First-principles data

crystal & space group & case & functional & remark & result & measured \\
\hline
AgF$_7$V & Cccm & - & r2SCAN+U & - & net magnetic moment 0.00 μB/atom & - \\
AlBiO$_5$Si & C2/c & - & DFT (PBE) & - & net magnetic moment 0.00 μB/atom & - \\
CsBiHf2O6 & Pmn21 & - & DFT (r2SCAN) & - & volume 14.8 Å³/atom & - \\
caesium auride & C2/c & - & DFT (r2SCAN) & - & density 6.88 g/cm³; energy above competing phases 26 meV/atom; cohesive energy 2.39 eV/atom & CsAu (CsCl type, Pm-3m): density 7.065 g/cm³ \\
mercuric bromoiodide & Pmn2$_1$ & - & r2SCAN+D4 & - & volume 37.5 Å³/atom & - \\
Be$_2$F$_{13}$Hg$_2$V$_2$ & P-1 & - & r2SCAN+U & the magnetic order is undecided & net magnetic moment 0.16 μB/atom & - \\
FeNaO$_6$Te$_2$ & P2$_1$/c & - & hybrid DFT (HSE06) & - & computed band gap 2.83 eV & - \\
Li2FeSi5O12 & C2 & - & DFT (r2SCAN) & - & formation energy -2.69 eV/atom & - \\
vanadium trichloride & P-1 & - & r2SCAN+U & - & volume 24.7 Å³/atom & VCl3 (R-3): volume 22.62 Å³/atom (diffraction) \\
Al$_3$Cu$_2$Zn & Cmcm & - & DFT (r2SCAN) & - & density 5.31 g/cm³; energy above competing phases 82 meV/atom; cohesive energy 3.44 eV/atom; states at Fermi level 0.32 per eV per atom & - \\
alpha-calcium pentafluoroaluminate & - & - & DFT (r2SCAN) & - & net magnetic moment 0.00 μB/atom & - \\
Br$_6$Hg$_3$Te & P1 & - & hybrid DFT (HSE06) & - & computed band gap 1.78 eV & - \\
HfSnSeS2 & Pnma & gap: HSE06, wavelength: 589, thickness: 500 & r2SCAN+rVV10 & - & computed Kane energy of the transition across the least direct gap 0.05 eV & - \\
Li$_5$O$_5$Ta & I-4 & - & PBEsol, at 300 K with vibrations & - & volume at 300 K with vibrations by PBEsol 9.20 Å³ per atom & - \\
Mg2GeO4 & Fd-3m & - & G0W0 with the Bethe-Salpeter equation (from r2SCAN) & - & computed optical gap by G0W0 and the Bethe-Salpeter equation 6.12 eV; energy of the lowest direct exciton by G0W0 and the Bethe-Salpeter equation 6.12 eV; computed binding energy of the exciton that the optical gap counts 0.45 eV & Mg2GeO4 (spinel, Fd-3m): optical gap 5.1 eV (film, spectroscopic ellipsometry) \\
Au$_2$Si$_2$Th & I4/mmm & - & DFT (r2SCAN) & - & computed band gap 0.00 eV & - \\